DFT results

In experiments on SrSi2 (I41/amd), the volume is 22.63 Å³/atom (diffraction).
Task: estimate the PBEsol result for tetragonal SrSi2.
Answer: V/N 22.0 A^3/atom

Task: estimate the PBEsol result for NiSbSn (R-3m, no. 166) (-1.5% (0001) biaxial strain).
Answer: V/N 20.4 A^3/atom

Q: What does PBEsol give for FeMnNi3 (Cmcm)?
A: The V/N is 11.1 A^3/atom.

Task: estimate the HSE06 result for MgCaSTe (Amm2) (remark: doubtful: it includes the strain energy of another functional's geometry).
Answer: heat of formation -1.49 eV per atom

Task: estimate the BLYP result for SrCu2O3 (Pmmn) (-1% uniaxial strain along [001]).
Answer: mean density of states in a window of roughly ±0.4 eV centred on EF 0.335 states/eV per atom, strain-induced change in total energy 0.410 meV atom⁻¹ and tension-positive uniaxial stress -0.973 GPa

Experimentally, P (Cmce) at ambient pressure has a volume of 19.03 Å³/atom (293 K, diffraction).
Task: estimate the SCAN+rVV10 result for P (R-3m, no. 166) (under 4 GPa).
Answer: V/N 20.5 A^3/atom

As measured, unstrained ScCuO2 (3-layer polytype, R-3m) has an optical gap of 3.88 eV (powder, UV-vis absorption spectra).
Task: estimate the M06-2X result for 2H-ScCuO2 (P63/mmc, no. 194) (+1.5% strain along [0001], no Poisson relaxation) (remark: doubtful: the step to a band edge, which was taken from another method's bands, may not hold here).
Answer: computed minimum direct energy gap 7.078 eV

Task: estimate the DD-RSH-CAM result for SO3 (P21/c) (+2% uniaxial strain along [001]).
Answer: computed minimum direct energy gap 10.85 eV

Q: What does HSE06 give for SrTaNO2 (Pmc21, no. 26) (uniaxial [010] strain of +2%)?
A: The largest Ta–ligand distance in the first coordination shell is 2.292 Å and the average Poisson strain is -0.389 %.

Task: estimate the PBEsol result for ordered Cd0.6Zn0.4Te (R3m, no. 160).
Answer: conduction-band effective mass 0.06 m_e

Task: estimate the PBEsol result for Fe3Pb (P4mm, no. 99) (remark: not the ground state; doubtful: it relaxed to a cell whose proportions differ from the given one's by over 8%).
Answer: mean density of states in a window of roughly ±0.4 eV centred on EF 1.127 states/eV per atom and highest spin moment of any atom 2.436 μ_B

Q: What does optPBE-vdW give for Zr2TaMn3 (P4/mmm, no. 123) (uniaxial [001] strain of +1.6%)?
A: The V/N is 15.7 A^3/atom.

Q: What does r²SCAN give for Fe2Pt5Ni2Si (P4/mmm, no. 123) (remark: doubtful: it includes the strain energy of another functional's geometry)?
A: The heat of formation is -0.22 eV per atom.

Task: estimate the r²SCAN result for Sr2ScInTe4 (P2/m, no. 10).
Answer: V/N 33.9 A^3/atom

Task: estimate the r²SCAN result for CdBe4S3Te2 (Imm2) (+2.25% shear strain between [001] and [100]).
Answer: computed energy band gap 1.27 eV

Task: estimate the HSE06+D3(BJ) result for SnV2S5Te (P3m1, no. 156) ((0001) plane strained biaxially by +1.5%, remaining dimensions unchanged).
Answer: mean density of states in a window of roughly ±0.2 eV centred on EF 0.063 states/eV per atom, spin polarisation near the Fermi level 82.54 % and highest spin moment of any atom 1.405 μ_B